DFT results

1. orthorhombic ordered Sn0.0625Ge0.9375 (space group Amm2, #38), V_Ge (q = 0) (site 9 of 11), supercell of 32 atoms, under tin-rich conditions: DFT (r2SCAN) (remark: doubtful) defect formation enthalpy ΔH_f 2.72 eV
2. trigonal Hf6CN2 (11-20) surface (space group P-31m, #162), 11.1 Å thick film: DFT (r2SCAN) near-Fermi-level density of states (DOS, window half-width ≈ 0.2 eV) 0.789 states/eV per atom
3. Sn3TaS6Se2, V_Sn (q = 0) (next to 6 S) in a sheet, calculated in a cell of 36 atoms: HSEsol (remark: doubtful) workfunction 6.63 eV
4. Bi2CuO4 (space group P4/ncc): DFT (PBEsol) (remark: not the ground state; doubtful: the moment doesn't fit the electron count, so bands are partly filled on this k-mesh) near-Fermi-level density of states (DOS, window half-width ≈ 0.4 eV) 0.167 states/eV per atom, spin polarisation near the Fermi level 46.69 %, maximum site-projected spin moment 0.530 μ_B [expt.: ordered moment = 0.93 μB (for Cu, 1.5 K, neutron powder diffraction)]
5. hexagonal Pd3Nb (space group P63/mmc, #194): PET-OMat-S (machine-learned potential) G_VRH 79.18 GPa, polycrystalline Young's modulus (Hill) 208.9 GPa, single-crystal elastic constant C11 328.4 GPa, single-crystal elastic constant C12 149.2 GPa, single-crystal elastic constant C13 113.6 GPa, single-crystal elastic constant C33 327.3 GPa
6. tetragonal Al6Cu3Ni2Pt (space group I4mm, #107): HSE12s single-crystal elastic constant C33 191.3 GPa, single-crystal elastic constant C44 102.0 GPa, Poisson's ratio ν_H in the Hill approximation 0.298
7. CdTe, Pt_Cd, substitution level 1/16: hybrid DFT (HSE06) (remark: doubtful: it includes the strain energy of another functional's geometry) energy of substitution 2.06 eV
8. monoclinic ordered Sr0.5Ca0.5SnTe2 (space group P2/m, #10), Ga_Sn (site 1 of 2), substitution level 1/8: DFT (r2SCAN) a-axis length 7.894 Å, b 4.546 Å, c lattice constant 7.996 Å, doped-site bond distance d_avg, averaged over the 6 nearest neighbours 3.265 Å, relative variation of the volume per atom -0.919 %
9. Ti3Sb (space group I4/mcm), (101) surface, 7.0 Å film: hybrid DFT (HSE06) calculated bandgap 0.00 eV [expt.: bulk Ti3Sb (Pm-3n): band gap = 0 eV (a metal, no gap)]
10. orthorhombic MgCaGe (0 0 1) surface (space group Pnma, #62), 4.1 Å thick film: HSEsol+SOC electron affinity 2.09 eV
11. orthorhombic Co12MoTaTi2 (space group Fmm2, #42): DFT (PBEsol) calculated bandgap 0.00 eV
12. HfTiMn4 (space group F-43m), neutral Hf-on-Ti antisite, 24-atom cell, from the pure elements: MS-B86bl (remark: doubtful: it includes the strain energy of another functional's geometry) defect formation enthalpy ΔH_f -0.03 eV
13. tetragonal Cu2PtFe (1 0 0) surface (space group I-4m2, #119), 3.7 Å thick film: DFT (PBEsol) surface formation energy 2.11 J/m²
14. ZnAl2SeTe3 (space group P1): vdW-DF2 formation energy per atom -0.69 eV/atom
15. monoclinic RhRu5Ta6 (1 1 0) surface (space group C2/m, #12), 8.1 Å thick film: MS1 workfunction 4.16 eV
16. hexagonal V2ScB6 (10-10) surface (space group P6/mmm, #191), 4.5 Å thick film: PBEsol+DMFT maximum dynamically screened moment of a d shell in the paramagnetic state 0.318 μ_B, max. instantaneous d moment 1.836 μ_B, mass enhancement factor 1.224
17. CsCl-type RuSi, Sc_Ru, substitution level 1/16: DFT (r2SCAN) energy of substitution 2.32 eV
18. Hf2MnB2 (space group P4/mbm), (101) surface, 5.8 Å film: hybrid DFT (HSE06) near-Fermi-level density of states (DOS, window half-width ≈ 0.2 eV) 0.303 states/eV per atom, spin polarisation near the Fermi level -7.20 %, maximum site-projected spin moment 3.892 μ_B
19. Pd2ScY, (110) film, ~7 Å thick: DFT (PBEsol) workfunction 3.50 eV
20. tetragonal ordered Nb2W0.5Mo2.5 (space group P4/mmm, #123): DFT (PBEsol) (remark: without LO-TO splitting) ω_max(Γ) 265 1/cm
21. rhombohedral IrV3Zr2 (space group R-3m, #166), Pt_Ir, dopant: Pt, 12.5%: hybrid DFT (HSE06) (remark: doubtful: the average over energy may be far from the value at the Fermi level itself, and can even change the other way) near-Fermi-level density of states (DOS, window half-width ≈ 0.4 eV) 0.446 states/eV per atom
22. LaBiO3 (space group R-3), (0001) surface, 9.9 Å film: DFT (r2SCAN) ionization potential 2.28 eV
23. Cd2Zn3Se2Te3 (space group Cm), (010) surface, 6.4 Å film: N12-SX ionization potential 5.72 eV
24. rhombohedral ordered In0.375Ga0.625P0.75As0.25 (space group R3m, #160), V_In (q = 0) (site 2 of 3), 48-atom cell, μ_i = μ_i(pure element): DFT (PBEsol) (remark: doubtful) defect formation enthalpy ΔH_f 3.40 eV